Computed values

## Al2 Cs1 K1 Pb2 [No. 99]
DFT-PBEsol results
lowest optical phonon frequency at Γ (imaginary shown as negative): 24.85 cm-1

## Hg1 O6 Pb2 Zn3 [No. 156]
TM results
remark: doubtful: it includes the strain energy of another functional's geometry
ΔHf: -0.97 eV per atom

## Ge1 Si4 [No. 119], at a pressure of 0.5 GPa
DFT (r2SCAN) results
lowest optical phonon frequency at Γ (imaginary shown as negative): 89.18 cm-1

## Cl4 K2 Pd1 [No. 123]
hybrid DFT (HSE06) results
computed minimum direct band gap: 3.046 eV
measured: optical gap = 1.83 eV (single crystal, 8 K, optical absorption)

## Cd1 Mg1 Se2 [No. 123]
DFT-PBEsol results
lowest optical phonon frequency at Γ (imaginary shown as negative): 48.99 cm-1

## O4 Ti1 Zn2 [No. 74]
DFT (LDA) results
remark: doubtful: it includes the strain energy of another functional's geometry
ΔHf: -2.39 eV per atom
measured: O4 Ti1 Zn2 (alloy, Fd-3m): formation enthalpy = -1652 kJ/mol (298.15 K, critical compilation of thermochemical measurements)

## Cs2ScAlTe4 [C2], +3% biaxial strain in the (001) plane
DD-r2SCANH results
computed VBM–CBM gap: 3.69 eV

## In1 Ir2 Y2 [No. 71], biaxially strained by +3% in the (100) plane, cell otherwise fixed
PET-OMAD-S (machine-learned potential) results
lowest optical phonon frequency at Γ (imaginary shown as negative): 74.45 cm-1